First-principles data

Formula  Symmetry  System  Theory  Result  measured
Mo1 O3  No. 130  -  r2SCAN+U  density ρ 4.38 g/cm³; formation energy with respect to competing phases 18 meV/atom  Mo1 O3 (Pnma): density 4.696 g/cm³ (299 K)
H6 Lu1 Th2  No. 139  -  PET-MAD, quasi-harmonic to first order (on a structure that the potential relaxed and DFT didn't)  αL (directional avg., 300 K, ML potential) 7.6 ppm/K; Grüneisen γ (300 K, ML potential) 1.11; a-axis CTE at 300 K (MLIP) 17.8 ppm/K; αb (300 K, MLIP) 17.8 ppm/K; MLIP-predicted c-axis CTE at 300 K -12.9 ppm/K  -
Li3 O4 Tc1  No. 121  -  r2SCAN meta-GGA  formation energy per atom -1.93 eV per atom  -
orthorhombic YMnO3  Pnma  -  DFT (PBE)  volume 11.5 Å3/atom  YMnO3 (P63cm): volume 12.41 Å³/atom (293 K, diffraction)
Al3 Cr1 O6  No. 155  -  DFT (PBE)  density ρ 4.21 g/cm³; formation energy with respect to competing phases 21 meV/atom; atomisation energy per atom 6.02 eV per atom  -
Fe3 Ga1 Mn6  No. 109  -  r2SCAN meta-GGA  largest site-resolved magnetic moment 3.79 μB; min(E_non-FM) − EFM -103.9 meV per magnetic atom  -
Ir1 K2 O3  No. 71  -  the learned potential PET-MAD, at its own relaxed structure and not DFT's  V0 (MLIP-relaxed structure) 17.00 Å3/atom; formation energy from a machine learning potential at its own optimized geometries -1.224 eV per atom; machine-learned force field energy above the hull of competing phases at MLFF-optimised geometries 54 meV/atom  -
Li2 Ni1 O4 Ti1  No. 74  -  DFT (PBE)  largest site-resolved magnetic moment 1.32 μB; magnetization 0.00 T; min(E_non-FM) − EFM -309 meV per magnetic atom  -
Cr1 O3 Rb2  No. 15  double counting: following, kelvin: 600  PBEsol+DMFT at 600 K  relative spectral weight of the magnetic ions at the poorer edge of that gap 67 %  -
Cr3 Fe1 Ni2 O8  No. 160  -  r2SCAN+U  density ρ 5.25 g/cm³; formation energy with respect to competing phases 19 meV/atom  -
Br2 Ca4 S1 Si1  No. 66  -  r2SCAN+rVV10  volume 26.6 Å3/atom  -
lepidocrocite (FeO(OH))  No. 36  -  r2SCAN+rVV10  formation energy per atom -1.45 eV per atom  formation enthalpy -549.6 kJ/mol (at 298 K, by acid-solution calorimetry)
As1 Mn2 Pd3  No. 164  double counting: fixed, kelvin: 600  PBEsol+DMFT at 600 K with a fixed double counting, paramagnetic  PM-state E_gap (DMFT) 0.0 eV; largest long-lived local moment along one axis in paramagnetic DMFT 4.1 μB; largest single-axis instantaneous local moment from dynamical mean-field theory 4.13 μB  -
F8 Li1 Sr1 W1  No. 82  -  r2SCAN+U  largest site-resolved magnetic moment 0.50 μB; magnetization 0.08 T; min(E_non-FM) − EFM 0.0 meV per magnetic atom  -
Eu2P2O7  C2/m  -  r2SCAN+rVV10  density ρ 4.99 g/cm³; atomisation energy per atom 5.82 eV per atom  -
Li2RuRh3Ga2  Pn-3m  -  r2SCAN meta-GGA  largest site-resolved magnetic moment 0.81 μB; magnetization 0.15 T; unsigned degree of spin polarisation at EF 43 %; min(E_non-FM) − EFM 19 meV per magnetic atom  -
F6 K1 Mn1 Mo1  No. 216  -  r2SCAN meta-GGA  density ρ 3.55 g/cm³; atomisation energy per atom 4.49 eV per atom  -
As2 Os1 Ti6  No. 189  -  r2SCAN meta-GGA  volume 16.2 Å3/atom  -
Li2 Mn1 Te2  No. 164  -  r2SCAN+rVV10  density ρ 4.64 g/cm³; atomisation energy per atom 3.20 eV per atom  -
Al3 Co2 La1  No. 191  -  r2SCAN meta-GGA  volume 16.9 Å3/atom  -
Cl6 Co1 Pd2  No. 12  -  r2SCAN+U  theoretical smallest valence-to-conduction band separation at the same k-point 1.33 eV  -
Fe1 O4 Sr1  No. 88  bands: r2scan  constrained RPA (on r2SCAN's bands without spin)  constrained-RPA on-site interaction U for the frontier d manifold 3.2 eV; intra-atomic exchange parameter J_cRPA for the frontier d states 0.29 eV; cRPA U/W ratio of the frontier d bands 4.14; ratio of the intersite electron-transfer energy cost to the hopping-induced orbital broadening 4.95  -
Cl2 Pd3 S4  No. 12  -  HSE06 hybrid DFT  HSE06 band gap 1.30 eV  -
Au1 Ba1 Pt4  No. 187  -  r2SCAN meta-GGA  volume 19.8 Å3/atom  -